fcc Cu (at p = 9 GPa) was studied in rSCAN, where its density of states within about 0.2 eV of the Fermi energy equals 0.271 states/eV per atom and its average Fermi velocity equals 11.79 10⁵ m/s. Ti4PtPd3Si8 in Pm (+2.4% shear strain between [010] and [001]) was studied in DFT-LDA, where its density of states within about 0.4 eV of the Fermi energy equals 0.489 states/eV per atom. Within SevenNet-l3i5 (machine-learned potential), Ba2SrTi3O9 in Cmmm, No. 65 (+2% equibiaxial strain in (001), other strain components zero) is found to have an E_strained − E_unstrained of 11.63 meV per atom and a mean in-plane stress σ_∥ (positive = tensile) of 6.916 GPa. Pb2ZrNbO6 in P4/mmm, No. 123 was studied in DFT (PBEsol), where its density of states within about 0.2 eV of the Fermi energy equals 0.358 states/eV per atom. Hg2SSe in P-4m2, No. 115 was studied in RPBE+D3, where its mean atomic volume equals 28.2 Å³ per atom. Within DFT (PBE), BaMn2Sb2 in I4/mmm, No. 139 (uniaxial strain ∥ [110]: +1.2%) (remark: not the ground state) is found to have a net magnetization of 1.48 μ_B/atom. Within DFT (PBE), B6N5P in Cm, No. 8 (+2.4% equibiaxial strain in (001), other strain components zero) is found to have an orientationally averaged effective hole mass (harmonic average) of 0.372 m_0, an E_strained − E_unstrained of 18.09 meV per atom and a mean in-plane stress σ_∥ (positive = tensile) of 17.02 GPa. GaBNP in P-6m2, No. 187 ((0001) biaxial strain, ε = -0.5%) was studied in r²SCAN+rVV10, where its electron band mass equals 0.24 m_0. Within DFT (PBEsol), VNbO4 in Cmmm, No. 65 (+3% equibiaxial strain in (010), other strain components zero) is found to have an average distance from each atom to its closest neighbor of 2.015 angstrom, a smallest first-neighbour distance of vanadium of 2.010 angstrom and a longest V bond length in the first coordination shell of 2.024 angstrom. MgCdZn2Te4 in Cm, No. 8 ((001) biaxial strain, ε = +1.5%) was studied in r2SCAN meta-GGA, where its longest Zn bond length in the first coordination shell equals 2.689 angstrom and its strain component in the direction normal to (001) equals -1.517 %. Within MACE-MPA-0 (machine-learned potential), Ti4InAlO2 in P-6m2, No. 187 (remark: without LO-TO splitting) is found to have a highest optical phonon frequency at Γ of 378 cm^-1. Within optB88-vdW, PbGeS2 in Pmc21, No. 26 (uniaxial strain ∥ [100]: -1%) is found to have an orientationally averaged effective hole mass (harmonic average) of 0.624 m_0, an E_strained − E_unstrained of 0.363 meV per atom and an axial stress under uniaxial loading (tensile positive) of -0.459 GPa. InF3 in Pm-3m, No. 221 was studied in BLYP, where its Voigt–Reuss–Hill shear modulus equals 32.83 GPa, its Hill-averaged Young's modulus equals 87.35 GPa, its elastic stiffness c11 equals 219.3 GPa, its elastic stiffness c12 equals 18.95 GPa and its elastic stiffness c44 equals 11.94 GPa. Within DFT-LDA, hexagonal close-packed Ti (uniaxial strain ∥ [0001]: +2.25%, transverse dimensions constant) is found to have a lowest ω_opt(Γ) (< 0 if imaginary) of 100.3 cm^-1. La4VAl15 in R-3m, No. 166 was studied in DFT (PBE), where its net magnetization equals 0.08 μ_B/atom. Within PET-MAD-S 1.6 (machine-learned potential), Ge3Sn in P-4m2, No. 115 is found to have a Voigt–Reuss–Hill shear modulus of 28.72 GPa, a Hill-averaged Young's modulus of 73.24 GPa, an elastic stiffness c11 of 96.56 GPa, an elastic stiffness c12 of 26.74 GPa, an elastic stiffness c13 of 39.47 GPa and an elastic stiffness c33 of 83.60 GPa. Within DFT (PBEsol), Ta3WVC5 in Imm2, No. 44 (+2% equibiaxial strain in (001), other strain components zero) is found to have a calculated band gap of 0.00 eV. NbW3S8 in Cm (-2% uniaxial strain along [010]) was studied in LAK, where its density of states within about 0.4 eV of the Fermi energy equals 0.282 states/eV per atom. Within SevenNet-0 (machine-learned potential), Mg2Sb in Fm-3m, No. 225 is found to have a B_0 of 36 GPa. Ga3AsSb2 in I-4m2, No. 119 ((001) biaxial strain, ε = +3%) was studied in DFT (PBEsol) (remark: doubtful), where its E_strained − E_unstrained equals 11.91 meV per atom. Within DFT (PBEsol), chalcopyrite ZnGeAs2 in I-42d (-1.5% biaxial strain in the (110) plane) is found to have a mean atomic volume of 22.0 Å³ per atom. In the lab, unstrained ZnGeAs2 (I-42d) shows a volume of 22.40 Å³/atom (diffraction). Cd2Zn3S3Se2 in R3m, No. 160 (uniaxial strain ∥ [0001]: -3%) was studied in DFT-LDA, where its E_strained − E_unstrained equals 5.848 meV per atom and its axial stress under uniaxial loading (tensile positive) equals -2.732 GPa. Mn6IrPt in P-6m2, No. 187 was studied in PET-OMat-S (machine-learned potential) (remark: without LO-TO splitting), where its highest optical phonon frequency at Γ equals 261 cm^-1. Ca2AlBiO6 in Fm-3m, No. 225 was studied in SevenNet-l3i5 (machine-learned potential), where its mean atomic volume equals 12.6 Å³ per atom.